Simulation summary

| formula | space group | lab value | method | V/N [Å³ per atom] |
|---|---|---|---|---|
| Na6Si3OS8 | P21/c | - | HSE | 22.4 |
| inverse spinel Ga2CoO4 | Imma | - | optB88-vdW | 10.5 |
| calcite-type VBO3 | - | volume 8.64 Å³/atom (diffraction) | vdW-DF3-opt2 | 8.9 |
| cubic SnCs2Br6 | - | - | RPBE | 46.2 |